* LiFeTiO4 (space group Imma): r²SCANh calculated VBM–CBM gap 2.62 eV
* CaMg4Ga2 (space group Cmmm): DFT-r2SCAN calculated VBM–CBM gap 0.00 eV
* Li2CuIn2(01-12) (space group R-3m): DFT-r2SCAN specific surface energy 0.67 J/m²
* LaAuAl3 (space group I4mm): DFT-r2SCAN bulk modulus B0 92 GPa
* Mg4Mo2O9 (space group P-3c1): DFT-HSE06 volume 10.4 Å^3/atom
* Zn31SnO16Se16 (space group C2), start: r²SCAN: GW (G₀W₀@r²SCAN) calculated VBM–CBM gap 1.18 eV
* orthorhombic GeS (space group Pnma), start: r²SCAN: G₀W₀@r²SCAN minimum direct G0W0 band gap (r2SCAN starting point) 1.83 eV, smallest vertical gap minus band gap by single-shot GW on r2SCAN orbitals 0.00 eV [observed: smallest direct gap 1.6 eV (single crystal, room-temperature absorption)]
* Te4O9 (space group R-3): the study of doping limits (r²SCAN+rVV10, against HSE06's band edges) n-type Fermi-level pinning position below the conduction band edge 0.56 eV, p-type pinning level E_pin − E_VBM 1.01 eV
* In2SiS3 (space group P-1), gap: G0W0, wavelength: 589, thickness: 500: an independent-particle absorption spectrum (r²SCAN, shifted to G0W0's gap) calculated absorption onset offset E_onset − Eg 0.29 eV, index of refraction n for 589 nm light 3.01, optical birefringence at 589 nm 0.300
* Sr7CrZr8(BO3)16 (space group P-1): r²SCAN0 volume 11.9 Å^3/atom
* BaIn2Sb4 (space group Pnma): r²SCAN+rVV10 rigidity modulus 23 GPa, elastic modulus (E) 57 GPa
* silica (space group Ibam), vanadium incorporated on the Si sublattice: the study of a defect (r²SCAN, against HSE06's band edges) energy of formation of the defect with the Fermi energy at the gap centre, in the growth limit that favours it 1.20 eV
* Co3Al3Si4 (space group Im-3m): DFT-r2SCAN theoretical density 4.75 g/cm³, formation energy with respect to competing phases 41 meV per atom, cohesive energy (E_coh) 4.71 eV per atom, DOS at EF 0.27 per eV per atom
* Sb2Si3O9 (space group P6_3/m): DFT-HSE06 calculated VBM–CBM gap 5.52 eV
* KV5Se8 (space group Cm): r²SCAN+rVV10 E_f -1.08 eV per atom
* Cu3Ga3Te4Se2 (space group C2): DFT-r2SCAN magnetic moment 0.00 μB/atom
* orthorhombic perovskite calcium hafnate: r²SCAN+rVV10 bulk modulus B0 174 GPa
* orthorhombic CaZrO3 (space group Pnma), (101) surface: r²SCAN+rVV10 specific surface energy 1.54 J/m²
* ErBi2O4I (space group P4/mmm): DFT-HSE06 (remark: 4f levels left out) calculated minimum vertical gap between the valence and conduction bands 2.72 eV
* Zr6N5(131) (space group C2/m): DFT-r2SCAN work function Φ 2.59 eV
* Ag8Ga7AlSe8S8 (space group P1): r²SCANh E_f -0.66 eV per atom
* Nd4GeSe3 (space group I4/mmm): DFT-r2SCAN bulk modulus B0 74 GPa
* ThFeAsN (space group P4/nmm), interstitial C atom: DFT-r2SCAN C–host binding energy for a single guest atom -2.04 eV, partial atomic volume of a single added C atom 4.0 Å3, C-induced change in net cell magnetic moment (one atom added) 0.00 μ_B
* Ti2Mn3Ge (space group R-3m): DFT-r2SCAN theoretical density 6.47 g/cm³, formation energy with respect to competing phases 79 meV per atom, cohesive energy (E_coh) 4.09 eV per atom, DOS at EF 0.63 per eV per atom